pre-perovskite PbTiO3 (I4/m): calculated and measured properties

Lattice constant c
- calculated, r²SCAN: 3.79 Å
- calculated, GGA-PBEsol: 3.771 Å
- calculated, GGA-PBE: 3.797 Å
- lab: 3.82 Å (293 K, diffraction)

Lattice constant a
- calculated, GGA-PBEsol: 12.38 Å
- calculated, r²SCAN: 12.47 Å
- calculated, GGA-PBE: 12.69 Å
- lab: 12.385 Å (293 K, diffraction)

Volume
- calculated, DFT-LDA: 13.91 Å³/atom
- calculated, r²SCAN+U: 14.77 Å³/atom
- calculated, r²SCAN: 14.71 Å³/atom
- calculated, PBE+U: 15.58 Å³/atom
- calculated, CHGNet 0.3.0 (machine-learned potential): 15.43 Å³/atom
- calculated, GGA-PBEsol: 14.47 Å³/atom
- calculated, PET-OMAD-S (machine-learned potential): 14.56 Å³/atom
- calculated, r²SCAN+rVV10: 14.42 Å³/atom
- calculated, optB88-vdW: 15.07 Å³/atom
- calculated, HSE: 14.79 Å³/atom
- calculated, r²SCANh: 14.62 Å³/atom
- calculated, MACE-MPA-0 (machine-learned potential): 15.41 Å³/atom
- calculated, GGA-PBE: 15.29 Å³/atom
- calculated, SevenNet-l3i5 (machine-learned potential): 15.37 Å³/atom
- lab: 14.65 Å³/atom (293 K, diffraction)